Calculated properties

Be1 S5 Zn4 (I$\bar{4}$) / r²SCAN+rVV10 / compression modulus 85 GPa
Co7Si (Fm-3m) / r²SCAN / ρ$_{calc}$ 8.46 g/cm3 / formation energy ΔE$_{cp}$ relative to the most competing phases 53 meV per atom / atomization energy per atom 4.79 eV atom⁻¹ / DOS at E$_F$ 0.54 per eV per atom
Ag1 Ba2 Cl1 O2 (R$\bar{3}$m) / r²SCAN+rVV10 / E$_{form}$ -2.28 eV atom⁻¹
Co15 Fe2 La2 (R$\bar{3}$m) / r²SCAN / maximum local moment m$_{max}$ 2.94 Bohr magnetons / μ$_{0M}$ 1.41 T / modulus of the electron spin polarization P(E$_F$) 58 % / energy gain of the FM state over the most stable alternative spin configuration 118 meV per magnetic atom
S4 Si1 Sr2 (P2$_1$/m), (11$\bar{2}$) surface plane / r²SCAN / surface energy per unit area 0.44 J m-2
Al1 Fe1 Ga1 (P4/nmm) / r²SCAN / atomic volume 13.0 Å3/atom
Ba1 F5 La1 (C2/c) / r²SCAN / compression modulus 65 GPa
Ga1 O4 Sb1 (Cmmm) / r²SCAN / atomic volume 10.8 Å3/atom
GdVO3 (Pnma) / r²SCAN+U / net spin moment 1.00 μB/atom
O9 Se3 Te1 (Cc) / derived from G0W0@HSE06 / G0W0 correction to the HSE06 band gap 1.11 eV
Heusler Co$_2$MnSi (Fm$\bar{3}$m) / r²SCAN / atomic volume 10.9 Å3/atom [experiment: volume 11.09 Å³/atom (diffraction)]
Sb3 Te1 (Cmcm) / r²SCAN+rVV10 / net spin moment 0.00 μB/atom
Ba3Sn4P6 (P21/m) / r²SCAN / electronic contribution to the dielectric constant from r2SCAN 9.34
C1 Li1 N1 S1 (Pnma), (211) surface plane / r²SCAN+rVV10 / surface energy per unit area 0.26 J m-2
CoAl$_2$O$_4$ spinel / r²SCAN+U, for its lowest face / E$_{surf}$ 1.68 J m-2 / ionization potential of the surface 5.56 eV
orthorhombic MnCoSi (Pnma) / r²SCAN / net spin moment 1.32 μB/atom
Cs1 Sb1 Sn1 Te3 (P2$_1$/m), gap: G0W0, wavelength: 589, thickness: 500 / an independent-particle absorption spectrum (r²SCAN+rVV10, shifted to G0W0's gap) / computed absorption onset relative to the band gap 0.07 eV / refractive index n (λ = 589 nm) 4.06 / birefringence at a wavelength of 589 nm 1.043
popovite (Cu$_5$O$_2$(AsO$_4$)$_2$) / r²SCAN+U / conduction band edge spin splitting 0.00 eV
Bi13 O20 (I23) / HSE / atomic volume 16.8 Å3/atom [experiment: volume 16.32 Å³/atom (diffraction)]
PbSb2O6-type CaSb$_2$O$_6$ (P$\bar{3}$1m) / HSE / computed E$_g$ (direct) 5.10 eV
Co6 Ga6 Y1 (Immm) / r²SCAN / E$_{form}$ -0.31 eV atom⁻¹
H6 Hf2 Li1 (Immm) / the RPA on formation and cohesion (on r²SCAN's orbitals) / cohesive energy in the random-phase approximation 3.53 eV atom⁻¹ / RPA formation energy -0.42 eV atom⁻¹
Ge2 Rh2 Tb1 (I4/mmm) / r²SCAN (remark: 4f moments left out) / net spin moment 0.00 μB/atom [experiment: saturation moment per atom 1.76 μB (in a saturating field, 1.5 K, extraction magnetometry)]
AgGaO2 (Pna21), (210) surface / r²SCAN (remark: may be polar) / surface energy per unit area 1.03 J m-2
Cd4ZnS5 (R3m) / HSE / computed E$_g$ 2.23 eV
In1 O4 Pd2 (I4$_1$/a) / r²SCAN+rVV10 / net spin moment 0.00 μB/atom
Al1 As2 K2 Na1 (Ibam) / r²SCAN+rVV10 / compression modulus 27 GPa
Cl5 K1 (P$\bar{1}$), (011) surface plane / r²SCAN+rVV10 / surface energy per unit area 0.19 J m-2
Ga3 Mg2 Mn1 (Cmcm), (001) surface plane / r²SCAN / surface energy per unit area 0.97 J m-2
Mn8Co (I4/mmm) / r²SCAN / energy release (−ΔE) on reactive uptake of N$_2$ 3.10 eV per molecule / first-step N$_2$ uptake by mass 4.2 %
F6 Mg2 Pb1 (P$\bar{3}$1m) / r²SCAN / net spin moment 0.00 μB/atom
Al1 Hf1 Pd1 (Amm2), (010) surface plane / r²SCAN / surface energy per unit area 1.83 J m-2